Computed values

When Al₄Co₅Ge (P4/mmm, #123) (+0.5% [001] uniaxial strain) is calculated with DFT (PBEsol) (remark: without LO-TO splitting), the maximum zone-center phonon frequency (no LO-TO splitting) is 403 cm-1.
We ran rev-vdW-DF2 on BaSe₃ (C2/m, #12) and found that its average volume per atom is 30.0 Å^3/atom. Measurements on BaSe3 (P-421m) find a volume of 28.15 Å³/atom (diffraction).
We ran MACE-MPA-0 (machine-learned potential) on Zn₆CuPd₂ (P6̄2m, #189) and found that its lowest zone-centre optic mode frequency (negative when imaginary) is 26.91 cm-1.
We ran DFT (PBEsol) on ordered Zn₀.₂₅Cd₀.₇₅Te (R3m, #160) (remark: without LO-TO splitting) and found that its maximum zone-center phonon frequency (no LO-TO splitting) is 182 cm-1.